Calculated properties

Al5InN6 [C2/m], (010) surface, 8.9 Å film | PBE | theoretical energy gap 0.29 eV
BiSbSTe2 [R3m], 2D slab, 2 ML | HSE06@PBE | theoretical energy gap 0.77 eV
Al2NP [R3m], (11-20) surface, 5.2 Å film | HSE06 | theoretical energy gap 1.69 eV
lithium orthotellurate(10-11) surface [R-3], film 10.0 angstroms in thickness | HSE06@PBE | theoretical energy gap 4.39 eV
Ta2WMoSi8 [Cmm2], (010) surface, 8.0 Å film | PBE | theoretical energy gap 0.00 eV
PbCdTe2 [R-3m], (11-20) surface, 4.5 Å film | PBE | theoretical energy gap 1.06 eV
α-germanium(001) surface, H-passivated thin film, t = 5.8 Å | rSCAN | theoretical energy gap 2.09 eV
huanzalaite (magnesium wolframate) | HSE06@PBE | theoretical energy gap 5.17 eV; vs experiment: band gap = 4.06 eV (wolframite, direct, optical absorption)
ordered Zr0.5Ti0.5O2(100) surface [I-4m2], film 3.9 angstroms in thickness | PBEsol | theoretical energy gap 3.55 eV; vs experiment: bulk Zr0.5Ti0.5O2 (alloy, Pbcn): band gap = 3.65 eV (diffuse reflectance at room temperature)
chalcopyrite copper aluminium disulphide(110) surface [I-42d], film 9.4 angstroms in thickness | HSE06 | theoretical energy gap 2.58 eV; vs experiment: bulk CuAlS2 (chalcopyrite, I-42d): band gap = 3.49 eV (300 K, direct, electroreflectance)
ordered AlAs0.75P0.25 [Pm] | MS2 | theoretical energy gap 1.70 eV
hafnium(IV) oxide, (100) thin film, thickness ≈ 12 Å, Se substituted for the outermost O | HSE06@PBE | theoretical energy gap 1.30 eV
alpha-PbF2 [Pnma], (001) surface, 7.8 Å film | HSE06@PBE | theoretical energy gap 5.70 eV; vs experiment: bulk PbF2 (Fm-3m): band gap = 5.84 eV (298 K, reflectance)
ordered NbW0.5Mo1.5(010) surface [Cmm2], film 9.0 angstroms in thickness | PBEsol | theoretical energy gap 0.00 eV
ordered Na0.5Li0.5S [C2/m] | PBE | theoretical energy gap 1.45 eV
ordered Ge0.5Si0.5C [I-42d] | HSE06@PBE | theoretical energy gap 2.39 eV
NbMoReS6 [Cm], 2D slab, 3 ML | r2SCAN+D3(BJ) | theoretical energy gap 0.69 eV
O1-cobalt(IV) oxide [P-3m1], 2D slab, 3 ML | r2SCAN+D3(BJ) | theoretical energy gap 0.00 eV
orthorhombic TiNiSi [Pnma], (100) surface, 6.1 Å film | LDA | theoretical energy gap 0.00 eV
ilmenite-type NaNbO3 [R-3], (10-11) surface, 4.5 Å film | PBE | theoretical energy gap 3.90 eV; vs experiment: bulk NaNbO3 (Pbcm): band gap = 3.26 eV
orthorhombic germanium(II) sulfide [Pnma], 2D slab, layer count 1 | HSE06@PBE | theoretical energy gap 2.42 eV; vs experiment: GeS (Pnma): band gap = 1.6 eV (nanostructure, 60 layers, absorption edge)
ordered Hf0.5Ti0.5O2 [C2/m] | PBE | theoretical energy gap 2.73 eV; vs experiment: Hf0.5Ti0.5O2 (orthorhombic, Pbcn): optical gap = 3.42 eV (nanostructure, nanocrystalline sputtered film, allowed indirect transition, optical transmission)
InGaAlSb3 [Imm2] | HSE06 | theoretical energy gap 1.00 eV
caesium triiodide(001) surface [Pnma], film 10.5 angstroms in thickness | HSE06@PBE | theoretical energy gap 2.77 eV; vs experiment: bulk CsI3 (Pnma): band gap = 1.79 eV (single crystal)